Calculated properties

compound; symmetry; case; measured; method; remark; volume [Å³ per atom]
alpha-UH2O4; -; -; UH2O4 (Pbca): volume = 12.59 Å³/atom (diffraction); r2SCAN; -; 10.7
Bi3CoRh4La2; P-4m2, no. 115; -; -; MACE-MPA-0 (machine-learned potential); -; 22.2
In2MoNaF6; P4/mmm, no. 123; P4/mmm order with 33% unlike pairs; -; r2SCAN; -; 15.7
ZrHfN2O; I4mm, no. 107; -; -; B3PW91; -; 17.4
87R-SiC; R3m, no. 160; -; volume = 10.35 Å³/atom (diffraction); PBEsol; -; 10.3
PbPt6Ta; Amm2, no. 38; -0.5% biaxial strain in the (100) plane; -; EAM (force field); doubtful: it relaxed to a cell whose proportions differ from the given one's by over 8%; 17.8
Pt4RuTa; F-43m, no. 216; -; -; r2SCAN; -; 16.1
Fe3CoN4; Amm2, no. 38; -; -; MACE-MPA-0 (machine-learned potential); -; 9.7
ZrTiTa12W2; Fm-3; +3% uniaxial strain along [110]; -; r2SCAN; -; 18.4
TiRu4Nb3; I4/mmm, no. 139; -; -; OFR2; -; 15.2
MoW4Nb; C2/m, no. 12; -; -; MACE-MPA-0 (machine-learned potential); -; 16.3
MgPbSSe; P2/m, no. 10; -; -; PBEsol; -; 23.6
Ti4CrNbSi2C8; Pm, no. 6; -; -; HSE06; -; 12.2
Co3Ge2S2; R-3m, no. 166; -; -; PBEsol; -; 13.2
IrCo4Al5; P4/mmm; -; -; BLYP; -; 12.5
Li2InGaSe2Te2; P1; -; -; PBEsol; -; 27.4
Ga2In4Te3Se3; P3m1, no. 156; at 4 GPa; -; rev-vdW-DF2; -; 27.9
Cu2CdSiSe4; Ama2; -; -; PBEsol; -; 22.3
PtVTe4; P2/m, no. 10; -; -; rev-vdW-DF2; -; 25.8
Cu2La2S5; P42/m, no. 84; -; -; MACE-MPA-0 (machine-learned potential); -; 22.3
RuV7; I4/mmm, no. 139; -1.5% uniaxial strain along [001]; -; PBEsol; -; 12.8
HgCa2O2I2; C2/m, no. 12; -; -; MACE-MPA-0+D3(BJ) (machine-learned potential); -; 23.3
Ge7S6Se; R-3, no. 148; -; -; PBEsol; -; 19.3
CdAg2SiSe2Te2; Fmm2, no. 42; -; -; HSE06; -; 28.7
MoSSe; Pm, no. 6; -; -; GFN1-xTB (tight binding); doubtful: it relaxed to a cell whose proportions differ from the given one's by over 8%; 19.0
Pu; P63/m, no. 176; -; Pu (P21/m): volume = 20.04 Å³/atom (diffraction); LDA; doubtful; 18.2
In2PSb; P-4m2, no. 115; at 4.5 GPa; -; r2SCAN+SOC; -; 22.8
skutterudite Os4LaAs12; -; at 6 GPa; -; PBEsol; -; 17.7
ZnLiPtPd; I4/mmm, no. 139; -; -; PBEsol; -; 13.1
La5BaSe8; I-4, no. 82; -; -; r2SCAN; -; 27.8
TiZrHfO6; I4mm, no. 107; -; -; r2SCAN; -; 10.3
K4ZnAsP; R3m; -; -; LDA; -; 32.6